Calculated properties

Stillinger-Weber (force field) gives Cd$_2$HgS$_2$Te (P3m1, No. 156) a shear modulus (Hill average) of 26.07 GPa, a Young's modulus (Hill average) of 67.20 GPa, an elastic constant C11 of 85.53 GPa, an elastic constant C12 of 32.86 GPa, an elastic constant C13 of 35.47 GPa and an elastic constant C33 of 101.0 GPa.
PET-MAD-S 1.6+D3(BJ) (machine-learned potential) predicts that S (P3$_1$21, No. 152) has a shear modulus (Hill average) of 7.15 GPa, a Young's modulus (Hill average) of 18.38 GPa, an elastic constant C11 of 12.97 GPa, an elastic constant C12 of 4.76 GPa, an elastic constant C13 of 9.46 GPa and an elastic constant C33 of 104.6 GPa. Experimentally, S (Fddd) has a Young's modulus of 19.5 GPa. Experimentally, S (orthorhombic, Fddd) has a shear modulus of 5.3 GPa (single crystal, 298 K, isotropic aggregate value).
DFT (PBE) predicts that ordered Ga$_{0.5}$Al$_{0.5}$P (P$\bar{4}$m2, No. 115) has a shear modulus (Hill average) of 48.98 GPa, a Young's modulus (Hill average) of 121.9 GPa, an elastic constant C11 of 153.7 GPa, an elastic constant C12 of 28.28 GPa and an elastic constant C13 of 56.60 GPa.
PET-OMat-S (machine-learned potential) gives Pt$_3$PdFe$_3$ (R3, No. 146) a shear modulus (Hill average) of 59.38 GPa, a Young's modulus (Hill average) of 160.4 GPa, an elastic constant C11 of 282.5 GPa, an elastic constant C12 of 135.9 GPa, an elastic constant C13 of 124.7 GPa and an elastic constant C33 of 280.1 GPa.
MACE-MPA-0 (machine-learned potential) gives Ta$_2$Ru$_2$NiCo$_3$ (C2/m, No. 12) a shear modulus (Hill average) of 107.3 GPa and a Young's modulus (Hill average) of 281.0 GPa.
MACE-MPA-0+D3(BJ) (machine-learned potential) predicts that In4P3As (Amm2) has a shear modulus (Hill average) of 25.85 GPa, a Young's modulus (Hill average) of 68.88 GPa, a Poisson's ratio (Hill average) of 0.332, a Vickers hardness (empirical estimate) of 3.903 GPa, a longitudinal speed of sound in a polycrystal of 4.584 km/s and a transverse speed of sound in a polycrystal of 2.297 km/s.
MACE-MPA-0 (machine-learned potential) gives Hf$_4$NbN$_5$ (R$\bar{3}$m, No. 166) a shear modulus (Hill average) of 123.1 GPa, a Young's modulus (Hill average) of 322.2 GPa, an elastic constant C11 of 434.5 GPa, an elastic constant C12 of 189.8 GPa, an elastic constant C13 of 215.9 GPa and an elastic constant C33 of 409.6 GPa.
MACE-MPA-0 (machine-learned potential) gives PbGeSi (P3m1, No. 156) a shear modulus (Hill average) of 16.15 GPa, a Young's modulus (Hill average) of 43.68 GPa, an elastic constant C11 of 75.10 GPa, an elastic constant C12 of 38.99 GPa, an elastic constant C13 of 34.06 GPa and an elastic constant C33 of 79.60 GPa.
PW91 gives wurtzite BN a shear modulus (Hill average) of 384.9 GPa, a Young's modulus (Hill average) of 860.4 GPa, an elastic constant C11 of 930.9 GPa, an elastic constant C12 of 130.8 GPa and an elastic constant C13 of 59.11 GPa. As measured, BN (cubic, F-43m) has a shear modulus of 409 GPa (isotropic average). As measured, BN (hexagonal, P63/mmc) has a Young's modulus of 84 GPa (ceramic, hot-pressed, parallel direction).
GFN1-xTB (tight binding) predicts that wurtzite AlAs (P63mc) (on the lattice of GaAs) has a shear modulus (Hill average) of 25.51 GPa, a Young's modulus (Hill average) of 60.83 GPa, an elastic constant C11 of 69.56 GPa, an elastic constant C12 of 18.12 GPa, an elastic constant C13 of 8.81 GPa and an elastic constant C33 of 86.30 GPa. In the lab, unstrained AlAs (F-43m) shows a shear modulus of 42.4 GPa and a Young's modulus of 116 GPa.
PET-OMat-S+D3(BJ) (machine-learned potential) gives Sc$_2$InAlN$_4$ (R$\bar{3}$m, No. 166) a shear modulus (Hill average) of 120.4 GPa, a Young's modulus (Hill average) of 301.4 GPa, an elastic constant C11 of 384.7 GPa, an elastic constant C12 of 125.7 GPa, an elastic constant C13 of 96.10 GPa and an elastic constant C33 of 417.2 GPa.
PET-OMat-S (machine-learned potential) gives B2 W$_{0.5}$Mo$_{0.5}$ (initial space group P4/mmm) a shear modulus (Hill average) of 133.7 GPa, a Young's modulus (Hill average) of 344.6 GPa, an elastic constant C11 of 474.5 GPa, an elastic constant C12 of 171.6 GPa, an elastic constant C44 of 122.9 GPa and an energy relative to the CsCl type structure of 0.00 meV/atom.
MACE-MPA-0 (machine-learned potential) gives SrSn$_2$Si$_2$ (P$\bar{3}$m1, No. 164) a shear modulus (Hill average) of 9.04 GPa, a Young's modulus (Hill average) of 25.33 GPa, an elastic constant C11 of 57.23 GPa, an elastic constant C12 of 50.70 GPa, an elastic constant C13 of 29.43 GPa and an elastic constant C33 of 56.43 GPa.
MACE-MPA-0 (machine-learned potential) gives S$_2$MoO$_9$ (P$\bar{3}$m1, No. 164) a shear modulus (Hill average) of 118.7 GPa, a Young's modulus (Hill average) of 281.3 GPa, an elastic constant C11 of 312.9 GPa, an elastic constant C12 of 68.91 GPa, an elastic constant C13 of 80.46 GPa and an elastic constant C33 of 258.8 GPa.
PET-MAD-S 1.6 (machine-learned potential) predicts that Y$_6$ScAlN$_8$ (P2/m, No. 10) has a shear modulus (Hill average) of 103.3 GPa and a Young's modulus (Hill average) of 254.9 GPa.
PET-MAD-S 1.6+D3(BJ) (machine-learned potential) gives BiIr2NbS8 (Pmn2_1) a shear modulus (Hill average) of 20.60 GPa, a Young's modulus (Hill average) of 52.31 GPa and a Poisson's ratio (Hill average) of 0.270.
SevenNet-l3i5 (machine-learned potential) gives ordered Sn$_{0.5}$Ge$_{0.4}$Si$_{0.1}$ (R3m, No. 160) a shear modulus (Hill average) of 15.43 GPa, a Young's modulus (Hill average) of 41.79 GPa, an elastic constant C11 of 67.15 GPa, an elastic constant C12 of 36.88 GPa, an elastic constant C13 of 37.21 GPa and an elastic constant C33 of 73.91 GPa.
PET-OMat-S (machine-learned potential) predicts that TaWB$_4$ (P$\bar{6}$m2, No. 187) has a shear modulus (Hill average) of 207.2 GPa, a Young's modulus (Hill average) of 503.6 GPa, an elastic constant C11 of 542.2 GPa, an elastic constant C12 of 115.9 GPa, an elastic constant C13 of 194.7 GPa and an elastic constant C33 of 570.2 GPa.
GFN1-xTB (tight binding) predicts that HfSi4C5 (I-4) has a shear modulus (Hill average) of 87.84 GPa, a Young's modulus (Hill average) of 226.4 GPa, an elastic constant C11 of 270.4 GPa, an elastic constant C12 of 126.0 GPa and an elastic constant C13 of 137.8 GPa.
PET-OMat-S (machine-learned potential) predicts that GaAl$_4$BN$_6$ (P3m1, No. 156) has a shear modulus (Hill average) of 72.42 GPa, a Young's modulus (Hill average) of 193.8 GPa, an elastic constant C11 of 286.9 GPa, an elastic constant C12 of 203.3 GPa, an elastic constant C13 of 99.59 GPa and an elastic constant C33 of 421.7 GPa.
rigid-ion Morse (force field) gives Mg$_3$Zn$_4$O$_7$ (R3m, No. 160) (R3m configuration, 29% heteroatomic pairs) a shear modulus (Hill average) of 34.29 GPa, a Young's modulus (Hill average) of 94.98 GPa, an elastic constant C11 of 206.2 GPa, an elastic constant C12 of 112.0 GPa, an elastic constant C13 of 94.77 GPa and an elastic constant C33 of 223.1 GPa.
PET-OMat-S (machine-learned potential) gives V2ZrSnH2 (Pmm2) (remark: doubtful) a shear modulus (Hill average) of 53.22 GPa, a Young's modulus (Hill average) of 140.7 GPa, a Poisson's ratio (Hill average) of 0.322, a longitudinal speed of sound in a polycrystal of 5.396 km/s, a transverse speed of sound in a polycrystal of 2.768 km/s and an elastic Debye temperature of 397.7 K.
PET-MAD-S 1.6 (machine-learned potential) predicts that SbBPAs (R3m, No. 160) has a shear modulus (Hill average) of 26.63 GPa, a Young's modulus (Hill average) of 69.54 GPa, an elastic constant C11 of 183.6 GPa, an elastic constant C12 of 69.66 GPa, an elastic constant C13 of 6.37 GPa and an elastic constant C33 of 78.46 GPa.
DFT (PBE) gives MgO (Fm-3m) a shear modulus (Hill average) of 118.8 GPa, a Young's modulus (Hill average) of 279.7 GPa, an elastic constant C11 of 260.8 GPa, an elastic constant C12 of 86.45 GPa and an elastic constant C44 of 146.1 GPa. Experiment gives MgO (Fm-3m) a shear modulus of 131 GPa, a Young's modulus of 310 GPa (ceramic, 298 K), a C11 of 286 GPa (single crystal, 298 K, adiabatic), a C12 of 95.3 GPa (periclase, single crystal, 298 K) and a C44 of 155 GPa.